| compound | symmetry | experiment | method | remark | result |
|---|---|---|---|---|---|
| tetragonal C₁₂H₃₆Br₂P₄Tc | I4̄2m, #121 | - | HSE06 | - | calculated minimum direct energy gap 1.88 eV |
| monoclinic TlNpBr₅ | C2/c, #15 | - | HSE06 | - | calculated minimum direct energy gap 2.57 eV |
| cubic Sr₂BiNbO₆ | Pn3̄, #201 | - | HSE06 | - | calculated minimum direct energy gap 3.20 eV; calculated band gap in the presence of spin-orbit coupling 2.63 eV; calculated lowest direct energy gap with spin–orbit effects 2.63 eV |
| orthorhombic CsNaZrS₃ | Cmcm, #63 | - | HSE06 | - | calculated minimum direct energy gap 2.80 eV; calculated band gap in the presence of spin-orbit coupling 2.72 eV |
| Cd3AsBrCl2 | Pm | - | r²SCAN+rVV10 | - | calculated minimum direct energy gap 1.22 eV |
| monoclinic V₂P₃O₁₀ | P2₁/m, #11 | - | HSE06 | - | calculated minimum direct energy gap 1.65 eV |
| Rb3Mg2US6 | C2/m | - | HSE06 | - | calculated minimum direct energy gap 2.94 eV |
| monoclinic Cs₂Rb₂IrO₄ | C2/m, #12 | - | HSE06 | - | calculated minimum direct energy gap 2.21 eV |
| monoclinic Gd₂WO₆ | P2/c, #13 | - | HSE06 | - | calculated minimum direct energy gap 4.78 eV; calculated band gap in the presence of spin-orbit coupling 4.68 eV |
| monoclinic AgPd₂AuO₄ | P2/m, #10 | - | HSE06 | - | calculated minimum direct energy gap 1.20 eV; calculated band gap in the presence of spin-orbit coupling 0.47 eV; calculated lowest direct energy gap with spin–orbit effects 1.08 eV |
| Ac2BrF5 | Immm | - | HSE06 | - | calculated minimum direct energy gap 6.72 eV; calculated band gap in the presence of spin-orbit coupling 6.60 eV; calculated lowest direct energy gap with spin–orbit effects 6.60 eV |
| monoclinic RbTlSiSe₂S | C2/m, #12 | - | r²SCAN+rVV10 | - | calculated minimum direct energy gap 2.66 eV; calculated band gap in the presence of spin-orbit coupling 2.35 eV |
| monoclinic Na₂NdAcTe₄ | P2/m, #10 | - | HSE06 | 4f levels left out | calculated minimum direct energy gap 2.00 eV; calculated band gap in the presence of spin-orbit coupling 1.71 eV; calculated lowest direct energy gap with spin–orbit effects 1.74 eV |
| trigonal Ba₃La₂MoO₉ | P3̄m1, #164 | - | HSE06 | - | calculated minimum direct energy gap 3.46 eV; calculated band gap in the presence of spin-orbit coupling 3.34 eV |
| monoclinic Ba₃CrSn₂O₉ | C2/m, #12 | - | HSE06 | - | calculated minimum direct energy gap 2.28 eV; calculated band gap in the presence of spin-orbit coupling 2.25 eV |
| monoclinic NaMgMnCl₆ | C2/c, #15 | - | HSE06 | - | calculated minimum direct energy gap 1.87 eV |
| monoclinic RbKNaBP₂ | C2/m, #12 | - | HSE06 | - | calculated minimum direct energy gap 2.76 eV; calculated band gap in the presence of spin-orbit coupling 2.59 eV |
| BaGa4O7 | P63/m | - | HSE06 | - | calculated minimum direct energy gap 4.95 eV; calculated band gap in the presence of spin-orbit coupling 4.89 eV |
| monoclinic Li₃MnSbO₆ | C2, #5 | - | HSE06 | - | calculated minimum direct energy gap 4.35 eV; calculated band gap in the presence of spin-orbit coupling 4.19 eV |
| orthorhombic SrZnO₂ | Pna2₁, #33 | SrZnO2 (Pnma): band gap 3.95 eV (nanostructure, optical absorption edge) | GW (G0W0 from r²SCAN) | - | calculated minimum direct energy gap 4.13 eV; Z_VBM 0.76; quasiparticle weight at the conduction band minimum 0.84; calculated band gap in the presence of spin-orbit coupling 4.13 eV; calculated lowest direct energy gap with spin–orbit effects 4.13 eV |
| orthorhombic IrAsSe | Pca2₁, #29 | - | HSE06 | - | calculated minimum direct energy gap 2.67 eV; calculated band gap in the presence of spin-orbit coupling 1.90 eV; calculated lowest direct energy gap with spin–orbit effects 2.67 eV |
| monoclinic Ca₃SiO₄Cl₂ | P2₁/c, #14 | - | HSE06 | - | calculated minimum direct energy gap 6.29 eV; calculated band gap in the presence of spin-orbit coupling 6.28 eV |
| monoclinic RbAgTmCl₅ | C2/c, #15 | - | HSE06 | 4f levels left out | calculated minimum direct energy gap 4.93 eV |
| orthorhombic LiCdPO₄ | Pna2₁, #33 | - | HSE06 | - | calculated minimum direct energy gap 5.24 eV; calculated band gap in the presence of spin-orbit coupling 5.23 eV |
| tetragonal BaU₂O₇ | I4₁/amd, #141 | - | HSE06 | - | calculated minimum direct energy gap 4.04 eV; calculated band gap in the presence of spin-orbit coupling 3.64 eV; calculated lowest direct energy gap with spin–orbit effects 3.64 eV |
| Ti(SO4)2·2H2O | P21/c | - | r²SCAN+rVV10 | - | calculated minimum direct energy gap 2.85 eV |
| triclinic C₁₅H₉F₅N₂O₃ | P1̄, #2 | - | HSE06 | - | calculated minimum direct energy gap 3.54 eV; calculated band gap in the presence of spin-orbit coupling 3.51 eV |
| monoclinic PrSBr | P2₁/c, #14 | - | HSE06 | 4f levels left out | calculated minimum direct energy gap 3.57 eV |
| monoclinic Na₂SrThS₄ | P2/m, #10 | - | HSE06 | - | calculated minimum direct energy gap 3.25 eV; calculated band gap in the presence of spin-orbit coupling 3.20 eV; calculated lowest direct energy gap with spin–orbit effects 3.23 eV |
| TbDyCu2O4 | P-3m1 | - | HSE06 | 4f levels left out | calculated minimum direct energy gap 4.02 eV |
| hexagonal CsAs₄O₆Br | P6/mmm, #191 | - | HSE06 | - | calculated minimum direct energy gap 4.60 eV; calculated band gap in the presence of spin-orbit coupling 4.27 eV |
| tetragonal Sr₂CrTaO₆ | I4/m, #87 | - | r²SCAN+U | - | calculated minimum direct energy gap 3.02 eV; calculated band gap in the presence of spin-orbit coupling 2.70 eV |